When TiO₂-II (uniaxial strain ∥ [010]: -1.2%) is calculated with r2SCAN meta-GGA, the lowest optical phonon at the zone centre (negative if imaginary) is 148.3 cm⁻¹, the mean electronic relative permittivity is 6.724 and the long-wavelength refractive index (mean over directions) is 2.593. In experiments on unstrained TiO2 (phase not stated), the refractive index is 2.7 (in the visible). In experiments on unstrained TiO2 (rutile, P42/mnm), the electronic permittivity is 7 (single crystal, direction not clearly stated).

We ran r2SCAN meta-GGA on LuCuIn₃ (I4mm) and found that its density is 8.719 g/cm³, its mean distance to the nearest neighbour is 2.681 Å, its lattice constant a is 4.302 Å, its lattice constant c is 12.00 Å and its mean distance from the Lu site to its 16 nearest neighbours is 3.490 Å.

We ran HSE06+BSE on BaPbHfZrO₆ (Cm) and found that its refractive index at 589 nm with excitons is 2.406.

When tetragonal SrCuO₂ (+1.6% biaxial strain in (001), no Poisson relaxation) is calculated with optPBE-vdW, the density of states within about 0.2 eV of the Fermi level is 0.201 states/eV per atom, the mean Fermi velocity is 6.252 10⁵ m/s, the energy relative to the unstrained cell is 6.830 meV/atom and the mean in-plane stress, positive in tension is 5.075 GPa.

When Ti4PdAg (Cmmm) is calculated with MACE-MPA-0 (machine-learned potential), the volume is 16.6 Å³ per atom.

We ran vdW-DF3-opt2 on CsAlSi (P63/mmc) (remark: doubtful: the gap is so narrow that the bands may be crossed or inverted) and found that its calculated smallest direct gap is 0.093 eV.

When HfZrCo₂Cd (C2) is calculated with HSE06 hybrid DFT, the calculated band gap is 0.00 eV.

We ran HSE06 hybrid DFT on CoPdNi₄ (F-43m) (remark: doubtful: the run may have ended in a false, metastable or unconverged electronic or spin state) and found that its lowest optical phonon at the zone centre (negative if imaginary) is -331.8 cm⁻¹.

We ran BEEF-vdW on Y₂Zn₆Ga (P-3m1) and found that its density of states within about 0.2 eV of the Fermi level is 0.590 states/eV per atom.

When Zr₂Zn₂GaSn (P-6m2) is calculated with r2SCAN meta-GGA, the resistivity times mean free path, ρλ (along c) is 9.261 10⁻¹⁶ Ω m².

We ran MACE-MPA-0 (machine-learned potential) on spinel MgV₂O₄ (Fd-3m) ((001) biaxial strain, ε = +2%) (remark: not the ground state) and found that its volume is 11.6 Å³ per atom. When unstrained MgV2O4 (Fd-3m) is measured, the volume is 10.66 Å³/atom (diffraction).

We ran SevenNet-l3i5 (machine-learned potential) on Mg₄RhZn (P4/mmm) and found that its volume is 18.2 Å³ per atom.

When CdZn3Se4 (Pmm2) is calculated with r2SCAN meta-GGA, the lowest optical phonon at the zone centre (negative if imaginary) is 46.75 cm⁻¹, the mean lattice thermal conductivity at 300 K is 7.819 W/(m K) and the mean lattice thermal conductivity at 300 K with a single isotope of each element is 8.053 W/(m K).

When Ca₂OS (R-3m) is calculated with r2SCAN meta-GGA, the lowest optical phonon at the zone centre (negative if imaginary) is 166.9 cm⁻¹, the mean lattice thermal conductivity at 300 K is 5.789 W/(m K), the lattice thermal conductivity across the c axis at 300 K is 5.006 W/(m K), the lattice thermal conductivity along the c axis at 300 K is 7.355 W/(m K) and the mean lattice thermal conductivity at 300 K with a single isotope of each element is 5.881 W/(m K).

When KPH₂ (Imm2) is calculated with GW (G0W0@r2SCAN), the calculated smallest direct gap is 4.288 eV.

When VWS2Se2 (Cm) is calculated with HSE06 hybrid DFT (remark: doubtful: it includes the strain energy of another functional's geometry), the energy of formation is -0.79 eV per atom.

When Sc2S3 (C2/m) (-2.25% uniaxial strain along [010], other dimensions held) is calculated with r2SCAN meta-GGA, the calculated band gap is 1.37 eV. In experiments on unstrained Sc2S3 (Fddd), the band gap is 2.53 eV (powder, diffuse reflection spectroscopy).

When NiCo5 (P2/m) is calculated with DFT (PBEsol), the lowest optical phonon at the zone centre (negative if imaginary) is 129.1 cm⁻¹.

We ran SevenNet-l3i5 (machine-learned potential) on Hf₂WNi (P4/mmm) (remark: without LO-TO splitting) and found that its top optical phonon is 151 cm⁻¹.

We ran mBJ on HfTiSn₂C₄ (P3m1) ((11-20) biaxial strain, ε = -2%) and found that its calculated band gap is 1.63 eV.

We ran r2SCAN+D3(BJ) on Ga₅P₄Sb (Imm2) (remark: doubtful: it includes the strain energy of another functional's geometry) and found that its energy of formation is -0.41 eV per atom.

When MgHfZn (I4mm) is calculated with PET-OMat-S (machine-learned potential) (remark: without LO-TO splitting), the top optical phonon is 221 cm⁻¹.

We ran HSE06 hybrid DFT on Hf₂CrN₃ (Immm) ((001) biaxial strain, ε = +1.5%) and found that its volume is 11.2 Å³ per atom.

When fluorite ZrO₂ is calculated with SOGGA11-X, the calculated smallest direct gap is 7.583 eV. When ZrO2 (monoclinic, P21/c) is measured, the smallest direct gap is 5.3 eV (electron energy loss spectroscopy).

When W₃Rh (Immm) is calculated with r2SCAN meta-GGA, the density of states within about 0.2 eV of the Fermi level is 0.875 states/eV per atom, the mean Fermi velocity is 3.669 10⁵ m/s, the Drude plasma energy (mean over directions) is 5.231 eV and the resistivity times mean free path, ρλ (mean over directions) is 8.402 10⁻¹⁶ Ω m².

We ran HSE06 hybrid DFT on InSbGeTe4 (R3m) (-2% biaxial strain in the (0001) plane) and found that its calculated band gap is 0.28 eV.

When ScVO₄ (Cmcm) is calculated with DFT (PBEsol), the mean electron mass is 1.06 electron masses.

We ran r2SCAN meta-GGA on BaMg₂AgGa (I4mm) (lattice fixed to that of BaMg₂InGa) and found that its density of states within about 0.2 eV of the Fermi level is 0.795 states/eV per atom, its Drude plasma energy (mean over directions) is 3.824 eV, its Drude plasma energy (in the basal plane) is 3.574 eV, its Drude plasma energy (along c) is 4.282 eV, its resistivity times mean free path, ρλ (mean over directions) is 16.93 10⁻¹⁶ Ω m² and its resistivity times mean free path, ρλ (in the basal plane) is 15.69 10⁻¹⁶ Ω m².

When α-PbO₂ (uniaxial strain ∥ [100]: +0.5%) is calculated with DFT-LDA, the calculated band gap is 0.00 eV. As measured, unstrained PbO2 (β, P42/mnm) has an optical gap of 1.7 eV.

When Mg₂Zn₃S₃Se₂ (R3m) is calculated with r2SCAN meta-GGA (remark: doubtful), the lattice thermal conductivity along the c axis at 300 K is 6.443 W/(m K).

When ScAl₄N₅ (I-4m2) (uniaxial strain ∥ [100]: -2.25%, transverse dimensions constant) is calculated with DFT (PBEsol), the energy relative to the unstrained cell is 6.735 meV/atom and the uniaxial stress, positive in tension is -8.527 GPa.

We ran r2SCAN meta-GGA on Ca3La2 (R-3m) (at 4 GPa) (remark: without LO-TO splitting) and found that its top optical phonon is 185 cm⁻¹.